First-principles data

Mg2 Pd1 Sn2 (space group I4_1/amd) by GGA-PBEsol => volume 21.2 Å³ per atom
Al2 Lu5 N1 Sc1 (space group I4mm) by HSE => volume 22.2 Å³ per atom
C1 Cr2 Sc2 Si2 (space group C2/m) by SevenNet-0 (machine-learned potential) => volume 14.3 Å³ per atom
Au1 Li4 (space group I4/m) by GGA-PBEsol => volume 15.6 Å³ per atom
Ni1 Pt1 W1 (space group I4mm) by GGA-PBEsol => volume 13.6 Å³ per atom
HfSn4SSe9 (space group Cm) by rVV10 => volume 26.6 Å³ per atom
Co1 Cs1 F3 (space group P6_3/mmc) by r2SCAN+rVV10 => volume 17.4 Å³ per atom [lab value: Co1 Cs1 F3 (R-3m): volume = 16.69 Å³/atom (diffraction)]
N3 P1 Ru2 (space group Pm) by MACE-MPA-0 (machine-learned potential) => volume 10.8 Å³ per atom